{"compound": "Na₄Ge₂Te₅", "space_group": "#2", "method": "hybrid DFT (HSE06)", "calculated minimum direct band gap [eV]": 1.81, "calculated energy gap including spin-orbit interaction [eV]": 1.71}
{"compound": "MgFe2O4", "space_group": "P4122", "system": "neutral O vacancy, O-rich", "method": "r2SCAN+U", "defect formation enthalpy ΔHf [eV]": 4.30}
{"compound": "Zn₂Mo₃O₈", "space_group": "#186", "system": "vanadium replacing Mo", "method": "the study of a defect (r2SCAN, against HSE06's band edges)", "energy of formation of the defect with the Fermi energy at the gap centre, in the growth limit that favours it [eV]": 0.57}
{"compound": "Co₃NiSi₈", "space_group": "#221", "method": "DFT (r2SCAN)", "calculated bandgap energy [eV]": 0.00}
{"compound": "rhombohedral BiFeO₃", "space_group": "#161", "method": "DFT (r2SCAN)", "maximum atomic magnetic moment μ_max [μB]": 3.75, "magnetisation μ0M [T]": 0.00, "ferromagnetic stabilization energy relative to the lowest competing magnetic order [meV per magnetic atom]": -281, "measured": "ordered moment 4.11 μB (rhombohedrally distorted perovskite, single crystal, for Fe); BiFeO3 (rhombohedral R3c): saturation magnetisation 0.0149 T (film, 298 K, weak ferromagnetism, maximum field 30 kOe, substrate contribution subtracted, magnetic hysteresis loop)"}
{"compound": "CuMnO2", "space_group": "C2/m", "method": "r2SCAN+U (on a learned potential's structures, which DFT didn't relax again where its forces were small, with any size correction from that potential's own relaxations)", "remark": "here with no correction for the supercell's size", "migration energy for vacancy-mediated O diffusion along the most favorable pathway [eV]": 0.87}
{"compound": "GeSe₂(111) surface", "space_group": "#43", "method": "r2SCAN+rVV10", "remark": "perhaps lowered by a distortion", "E_surf [J/m²]": 0.28}
{"compound": "SrNiSn₃(112) surface", "space_group": "#107", "method": "RPBE", "RPBE-calculated oxygen adsorption energy ΔE_O* [eV]": 0.15, "CO adsorption energy (RPBE) [eV]": -1.40, "E_ads(O) − E_ads(CO) (RPBE) [eV]": 1.55}
{"compound": "Sc₂ZrN(001) surface", "space_group": "#71", "method": "r2SCAN+rVV10", "E_surf [J/m²]": 1.55}
{"compound": "V5S8", "space_group": "C2/m", "system": "(11-1) surface", "method": "HSE06, as a correction to r2SCAN+rVV10", "ionization potential from the HSE06 hybrid functional [eV]": 6.17, "electron affinity χ of the lowest-energy surface calculated with HSE06 [eV]": 5.20}
{"compound": "PrTi₆Sb₇O₂₄", "space_group": "#1", "method": "DFT (r2SCAN)", "shear modulus μ [GPa]": 43, "Young modulus [GPa]": 106}
{"compound": "Sc₅O₇(10-2) surface", "space_group": "#12", "method": "r2SCAN+rVV10", "E_surf [J/m²]": 1.32}
{"compound": "C15 KBi₂", "method": "r2SCAN+rVV10", "shear modulus μ [GPa]": 10, "Young modulus [GPa]": 27}
{"compound": "TiAl₈C₇", "space_group": "#166", "method": "DFT (r2SCAN)", "calculated bandgap energy [eV]": 0.00}
{"compound": "Ag₂HgSiTe₄", "space_group": "#121", "system": "Pt_Ag", "method": "r2SCAN+rVV10, against HSE06's band edges", "donor level below the CBM [eV]": 0.44, "defect acceptor level above the valence band edge [eV]": 0.60, "ionization energy of the deepest defect level, measured from the nearer band edge [eV]": 0.24, "defect-related photoluminescence (PL) peak energy [eV]": 0.34, "defect capture barrier Eb (classical) [eV]": 0.28}
{"compound": "Sn₃O₄", "space_group": "#14", "method": "r2SCAN+rVV10", "D_calc [g/cc]": 6.18, "energy above the lowest-energy combination of other phases [meV/atom]": 25, "cohesive energy of the solid [eV per atom]": 4.76}